Calculated properties

DFT (PBEsol) run on rock-salt zinc oxide, uniaxial [111] strain of -1.5% finished: volume = 9.7 Å³ per atom; vs measured: unstrained ZnO (P63mc): volume = 11.90 Å³/atom (293 K, diffraction)
DFT (r2SCAN) run on Ca2Bi2O7 (P-1) finished: volume = 16.0 Å³ per atom
DFT (r2SCAN) run on ordered Hf0.5Zr0.5GeO4 (I-4m2), (100) biaxial strain, ε = -0.8% finished: volume = 11.6 Å³ per atom
SevenNet-0 (machine-learned potential) run on Co2Rh3Ca2B4 (Fmmm) finished: volume = 13.0 Å³ per atom
DFT (PBEsol) run on BaK2S2 (I4/mmm) finished: volume = 28.8 Å³ per atom
DFT (r2SCAN) run on Sn2Pb3S5 (Immm) finished: volume = 25.8 Å³ per atom
DFT (PBEsol) run on AlY2N (C2/m) finished: volume = 19.6 Å³ per atom
HSEsol run on Pd6CuAu2Zn3 (Cmmm), at 20 GPa finished: volume = 13.0 Å³ per atom
DFT (PBEsol) run on MgScTi (P4/nmm) finished: volume = 20.5 Å³ per atom
SevenNet-0 (machine-learned potential) run on zinc pyroarsenate (C2/c) finished: volume = 13.3 Å³ per atom
sX-LDA run on MoBr6 (R-3), at 2 GPa finished: volume = 25.0 Å³ per atom
r²SCAN+D3(BJ) run on AgTa2Br12 (P-1) finished: volume = 29.8 Å³ per atom
DFT (PBEsol) run on Ag2PbSe2 (I4/mmm) finished: volume = 22.2 Å³ per atom
r²SCAN+rVV10 run on Co4Ga3Ge (P4/mmm), +1% uniaxial strain along [110] finished: volume = 11.6 Å³ per atom
r²SCAN+D3(BJ)-ATM run on ZrIn2MgN4 (I-42m) finished: volume = 14.8 Å³ per atom
PET-OMAD-S (machine-learned potential) run on silver tantalate (C2/m), (010) biaxial strain, ε = -0.8% finished: volume = 14.2 Å³ per atom; vs measured: unstrained AgTaO3 (R3c): volume = 12.10 Å³/atom (diffraction)